DFT results

| crystal | space group | case | method | remark | result | expt. |
|---|---|---|---|---|---|---|
| Sb2O3 | #227 | - | HSE | - | E_form -1.28 eV atom⁻¹ | formation enthalpy = -1440.6 kJ/mol for Sb4O6 (cubic, 298 K) |
| ScCu2 | #139 | - | MACE-MPA-0 (a learned potential that was trained on PBE), at its own relaxed structure and not DFT's | - | average volume per atom 15.2 Å3/atom | - |
| matlockite-type BiOI | - | using the r2SCAN-rVV10 relaxed structure | HSE06 with spin-orbit coupling | - | calculated smallest direct gap 1.96 eV | smallest direct gap = 1.94 eV (298 K, optical absorption) |
| monoclinic CuF2 | #14 | - | r²SCAN | - | E_form -1.84 eV atom⁻¹ | formation enthalpy = -126.9 kcal/mol (298 K) |
| columbite CaNb2O6 | - | - | HSE06+D3 | of the electrons alone, at long wavelengths | refractive index 2.03; Δn 0.0944 | refractive index = 2.19 (along c, immersion in S-Se melts) |
| B11 TiAu | P4/nmm | - | r²SCAN | - | binding energy per atom relative to free atoms 4.52 eV atom⁻¹ | - |
| Ba4Ru3O10 | #64 | - | vdW-DF2 | - | average volume per atom 16.0 Å3/atom | - |
| B2 CoAl | Pm-3m | - | PET-OMat, Reuss's bound at 300 K, on a structure that the potential relaxed and DFT didn't | - | incompressibility 168 GPa | bulk modulus = 162 GPa (CsCl type) |
| L12 ScRh3 | - | - | optB88-vdW | - | average volume per atom 15.1 Å3/atom | volume = 14.81 Å³/atom (diffraction) |
| chalcostibite CuSbS2 | - | - | rev-vdW-DF2 | - | calculated smallest direct gap 0.88 eV | smallest direct gap = 1.6 eV (300 K, optical absorption) |
| antifluorite Rb2O | #225 | - | r²SCAN | - | calculated smallest direct gap 2.35 eV | - |
| CuHg(SeO3)2 | P21/c | - | optB88-vdW | in its own antiferromagnetic order | net magnetization 0.00 Bohr magnetons per atom | - |
| CaBi2 | Cmcm | - | HSE | - | E_form -0.59 eV atom⁻¹ | - |
| Sr2CuO2Cl2 | I4/mmm | on the r2SCAN structure | r²SCAN with independent particles and HSE06's gap | - | ε_inf 3.87 | electronic permittivity = 3.8 (quoted experimental value) |
| orthorhombic SrPbO3 | #62 | - | HSE06, corrected for spin-orbit coupling | - | E_form -1.66 eV atom⁻¹ | formation enthalpy = -949.4 kJ/mol (powder, 298.15 K, isoperibol solution calorimetry in 6M HCl) |
| corundum-type Mg4Ta2O9 | - | - | vdW-DF3-opt2 | - | calculated band gap 4.23 eV | - |
| monoclinic ZnWO4 | - | - | MS2 | - | average volume per atom 10.9 Å3/atom | volume = 11.07 Å³/atom (293 K, diffraction) |
| zircon-type YCrO4 | - | - | r²SCAN | - | E_form -2.83 eV atom⁻¹ | - |
| δ-NaAsSe2 | - | - | GGA-PBE | - | calculated band gap 1.19 eV | NaAsSe2 (gamma, monoclinic Pc): band gap = 1.87 eV (powder, 300 K, diffuse reflectance) |
| sylvanite (AgAuTe4) | - | - | optB86b-vdW | - | average volume per atom 27.9 Å3/atom | volume = 27.81 Å³/atom (diffraction) |
| CsYCdSe3 | #63 | - | HSE06+D3 | - | calculated band gap 3.08 eV | optical gap = 2.54 eV (for light along the 11.1 Å axis, at an unstated temperature, by optical absorption, on a single crystal) |
| CuFeSe2 | #111 | - | r²SCAN | - | calculated smallest direct gap 0.86 eV | - |
| cubic CaZrO3 | - | - | B3LYP | - | average volume per atom 14.1 Å3/atom | volume = 12.99 Å³/atom (diffraction) |
| carobbiite (KF) | - | - | r²SCAN+D4 | - | E_form -2.95 eV atom⁻¹ | formation enthalpy = -567.3 kJ/mol (298 K) |
| BiTeCl | #186 | - | BLYP | it relaxed far from the starting structure | a 4.431 Å; c-axis lattice parameter 18.996 Å | a = 4.241 Å |
| defect stannite HgIn2Te4 | - | - | GGA-PBE | of the electrons alone, at long wavelengths | refractive index 3.41; Δn 0.0790 | - |
| Ba2B10O17 | #2 | - | r²SCAN+D4 | - | E_form -2.79 eV atom⁻¹ | - |
| ZnTe | - | - | RPBE | - | C33 57.0 GPa; C44 27.7 GPa; C66 27.7 GPa | C44 = 31.2 GPa (300 K) |
| Be | #194 | - | LAK | without LO-TO splitting | highest optical phonon frequency at Γ 723 cm⁻¹ | - |
| scheelite-type NaIO4 | - | - | GGA-PBEsol | - | a 5.345 Å; c-axis lattice parameter 11.770 Å | a = 5.32, c = 11.93 Å (scheelite type) |
| MAX-phase V2GeC | - | - | rVV10 | - | E_form -0.40 eV atom⁻¹ | - |
| NiO | Fm-3m | - | r²SCAN+U | with HSE06's ε∞ | highest zone-center phonon frequency with LO-TO splitting 593 cm⁻¹; LO phonon frequency at Γ 593 cm⁻¹ | zone-centre LO phonon = 573 cm⁻¹ |